Computed values

r2SCAN+rVV10 gives LiScTe<sub>2</sub> (P-3m1) a share of the heat-carrying phonons' scattering that is by four-phonon collisions at 300 K by the Boltzmann equation in r2SCAN of 9 % and a lattice thermal conductivity in its best direction at 300 K by the Boltzmann equation in r2SCAN of 3.38 W/(m K).
r2SCAN with independent particles and G0W0's gap, at long wavelengths gives Ba2TiSnO6 (Fm-3m) a long-wave birefringence by independent particles of 0.000 and a long-wave refractive index by independent particles of 2.08.
r²SCAN gives GaPO4 (I-4) a net moment of 0.00 μB per atom.
r2SCAN+rVV10 gives K<sub>2</sub>ReP<sub>2</sub> (Ibam) a volume of 26.9 Å³ per atom.
r²SCAN gives RbNa<sub>4</sub>SnSb (R3m) a volume of 31.5 Å³ per atom.
r2SCAN+rVV10 gives BaSnI<sub>4</sub> (P2/c) a density of 4.84 g/cm³ and a cohesive energy of 3.19 eV/atom.
r2SCAN+rVV10 gives TiGe<sub>2</sub>SiO<sub>8</sub> (C2) a density of 3.29 g/cm³, an energy above competing phases of 134 meV/atom and a cohesive energy of 5.81 eV/atom.
r2SCAN+rVV10 gives zinc selenite (Pnma) a net moment of 0.00 μB per atom.
r2SCANh predicts that K<sub>2</sub>CaZn<sub>2</sub>Te<sub>4</sub> (C2/m) has a theoretical least direct gap of 2.20 eV and a density of 4.27 g/cm³.
r²SCAN gives ZrTiO4 (Pca21) a density of 5.15 g/cm³, an energy above competing phases of 8 meV/atom and a cohesive energy of 7.15 eV/atom. As measured, ZrTiO4 (orthorhombic, Pbcn) has a density of 5.15 g/cm³ (theoretical density from unit cell).
optB86b-vdW gives FrHgSb (P6<sub>3</sub>/mmc) a density of 7.33 g/cm³, an energy above competing phases of -34 meV/atom and a states at Fermi level of 0.05 per eV per atom.
HSE06 gives antimony tetroxide (Pnna) a theoretical least direct gap of 3.37 eV. Measurements on SbO2 (Pna21) find a band gap of 3.26 eV (powder, UV-vis absorption at room temperature).